DFT results

* InTe-II: AM05 enthalpy of formation -0.28 eV atom⁻¹ [measured: InTe (I4/mcm): formation enthalpy -71.2 kJ/mol (298.15 K, direct synthesis in a calorimetric bomb)]